Calculated properties

When Sr3Ga2N4 (Pnnm, No. 58) is calculated with DFT-r2SCAN, the calculated minimum direct band gap is 1.02 eV.
We ran r2SCAN+U on Li3Fe2O5 (C2/m) and found that its net magnetic moment μ is 0.00 μ_B/atom.
When Sr3InAs3 (Pnma, No. 62) is calculated with DFT-r2SCAN, the formation energy is -1.21 eV per atom.
We ran DFT-r2SCAN on LaIrSi (P2_13, No. 198) and found that its formation energy is -1.10 eV per atom.
We ran DFT-PBEsol on BaPaP2 (R-3m) and found that its smallest principal plasma frequency is 2.12 eV, its largest principal plasma frequency is 3.15 eV, its root-mean-square band velocity at EF is 2.50 10⁵ m/s, its ρλ is 21.4 10⁻¹⁶ Ω m², its ρ × λ (best axis) is 13.9 10⁻¹⁶ Ω m² and its highest ρλ among the transport axes is 29.3 10⁻¹⁶ Ω m².
When Cs3AgAuI5 (Cc, No. 9) is calculated with r2SCAN+rVV10, the formation energy is -1.11 eV per atom.
Measurements on Zn(OH)2 (P212121) find a volume of 10.65 Å³/atom (50 K, diffraction). When Zn(OH)2 (Cmc21) is calculated with r2SCAN+D4, the mean atomic volume is 8.2 Å³/atom.
We ran DFT-r2SCAN on NaOs2P2 (I4/mmm) and found that its ρ(300 K) is 38.2 uOhm cm.
We ran G0W0@r2SCAN (with r2SCAN's spin-orbit coupling added) on mercurous tungstate (C2/c, No. 15) and found that its calculated Eg^dir (G0W0+SOC) is 3.13 eV and its calculated ΔEg (direct minus fundamental, SOC-corrected G0W0) is 0.13 eV.
We ran a fit to the RPA's screening (on r2SCAN's bands) on SrGeO3 (Pm-3m) and found that its inverse screening radius is 1.50 Å⁻¹.
We ran DFT-r2SCAN on Mg2MnGa3 (Cmcm) and found that its mean atomic volume is 16.9 Å³/atom.
When shandite-type Pd3Pb2S2 is calculated with DFT-r2SCAN, the net magnetic moment μ is 0.00 μ_B/atom.
We ran Boltzmann equation in r2SCAN on Ho2O2(CN2) (P-3m1, No. 164) and found that its fraction of the phonon thermal conductivity carried by interband tunneling at room temperature (r2SCAN BTE) is 2 %, its Tr(κL)/3 (r2SCAN, T = 300 K) is 9.03 W/mK, its κph anisotropy ratio (max/min, 300 K, r2SCAN-BTE) is 1.87, its minimum principal component of κph(300 K) from the BTE at the r²SCAN level is 5.71 W/mK and its mean fractional phonon linewidth ⟨Γ/ω⟩ at room temperature from r²SCAN is 1.8 %.
When Na3(BF4)F2 (P2_1/m, No. 11) is calculated with r2SCAN+rVV10 (remark: without LO-TO splitting), the highest Γ-point phonon frequency is 1142 1/cm.
When lithium hexafluorophosphate (R-3, No. 148) is calculated with DFT-r2SCAN, the net magnetic moment μ is 0.00 μ_B/atom.
We ran r2SCAN+rVV10 on KTlGe (P4_2/mmc, No. 131) and found that its planar-surface αs is 32 %, its −ε′/ε″ (633 nm) is 3.68, its optical reflectance for 633 nm light is 68 %, its daylight transmittance at a film thickness of 10 nm is 58 % and its reflectivity difference ΔR between polarisations at λ = 633 nm is 72 points.